Crystal	Symmetry	System	Theory	Remark	Result	experiment
Al4CuAg	#123	-	PET-OMat-S (machine-learned potential)	-	average volume per atom 18 Å3/atom	-
ordered InP0.5As0.25Sb0.25	#38	-	PET-OMat-S (machine-learned potential)	-	minimum optical phonon frequency ω_min at the Γ point (imaginary modes negative) 36.62 cm⁻¹	-
ordered WS1.25Se0.75	#156	-	PBE+D3(BJ)	-	a 3.197 Å; c 24.74 Å; ρ 8.586 g/cm3; mean NN distance 2.451 Å; shortest Se–neighbor distance in the first coordination shell 2.520 Å; first-shell Se bond distance (max.) 2.527 Å	-
ordered CdSe0.5Te0.5	#156	+2.4% biaxial strain in the (0001) plane, other dimensions held	HSE06@PBE	-	calculated minimum direct band gap 0.779 eV	-
Al6AsSb5	#156	-	DFT-LDA	-	average volume per atom 28 Å3/atom	-
Ge2C3	R-3m	-	LAK	-	D(E) averaged from about 0.2 eV below to about 0.2 eV above E_F 0.174 states/eV per atom	-
PtIrO4	#47	-1.5% biaxial strain in the (001) plane	GGA-PBE	-	D(E) averaged from about 0.4 eV below to about 0.4 eV above E_F 0.485 states/eV per atom; strain energy per atom 9.842 meV/atom; mean in-plane stress σ_∥ (positive = tensile) -9.514 GPa	-
Al2YLaO6	#123	-	GGA-PBE	-	ΔE_f -3.2 eV atom⁻¹	-
Al2GaLaSb4	#8	-	r²SCAN	-	ΔE_f -0.4 eV atom⁻¹	-
PdFe5	#164	-	EAM (force field)	-	shear modulus (VRH average) 40.51 GPa; Hill-averaged Young's modulus 109.3 GPa; second-order elastic constant C11 204.3 GPa; second-order elastic constant C12 90.90 GPa; second-order elastic constant C13 67.82 GPa; second-order elastic constant C33 224.7 GPa	-
MoSnS4	#8	-	PBE+D3(BJ)	-	a 11.44 Å; unit-cell parameter b 3.354 Å; c 6.242 Å; ρ 4.836 g/cm3; mean NN distance 2.440 Å; conventional unit-cell parameter β 100.4 °	-
GaYSe2H2	#25	-	GGA-PBE	-	D(E) averaged from about 0.2 eV below to about 0.2 eV above E_F 0.453 states/eV per atom	-
ordered Si0.5Sn0.5	#44	-	HSE	-	calculated minimum direct band gap 0.263 eV	-
PbSiSb2	#160	at 1 GPa	SCAN	-	avg. Fermi velocity v_F 9.160 10⁵ m/s	-
InCo4Fe2Sb	#166	+6.75% shear strain between [11-20] and [1-100]	GGA-PBE	doubtful	D(E) averaged from about 0.2 eV below to about 0.2 eV above E_F 0.709 states/eV per atom; degree of spin polarisation around E_F -49.53 %	-
η2-CuAl	-	+3% biaxial strain in the (001) plane, other dimensions held	EAM (force field)	-	strain energy per atom 26.88 meV/atom; mean in-plane stress σ_∥ (positive = tensile) 9.341 GPa	-
SnO2	#5	+2% biaxial strain in the (001) plane, other dimensions held	GGA-PBEsol	-	calculated minimum direct band gap 2.265 eV	unstrained SnO2 (rutile, P42/mnm): band gap = 3.5 eV
HgNiF3	#221	spins alternating (111) planes	GGA-PBEsol	-	magnetic moment 0.0 Bohr magnetons per atom	-
51R-SiC	#160	-	GGA-PBEsol	-	average volume per atom 10 Å3/atom	volume = 10.34 Å³/atom (51-layer polytype, diffraction)
Al5AgS8	#216	-	GGA-PBE	-	calculated minimum direct band gap 1.310 eV	-
ZrS2	#225	-	MACE-MPA-0 (machine-learned potential)	doubtful: it includes the strain energy of another functional's geometry	ΔE_f -1.3 eV atom⁻¹	ZrS2 (P-3m1): formation enthalpy = -573 kJ/mol (powder, assessed value from the OECD NEA thermochemical review)
ZrTiSi2	Pmmn	-	SCAN	-	D(E) averaged from about 0.2 eV below to about 0.2 eV above E_F 0.378 states/eV per atom	-
NiPdFe2	#123	-	MACE-MPA-0 (machine-learned potential)	-	shear modulus (VRH average) 70.06 GPa; Hill-averaged Young's modulus 183.4 GPa; second-order elastic constant C11 193.1 GPa; second-order elastic constant C12 136.8 GPa; second-order elastic constant C13 130.1 GPa; second-order elastic constant C33 274.8 GPa	-
PbTiO3	I4/mcm	-	GGA-PBEsol	-	average volume per atom 12 Å3/atom	PbTiO3 (P4mm): volume = 12.67 Å³/atom (158 K, diffraction)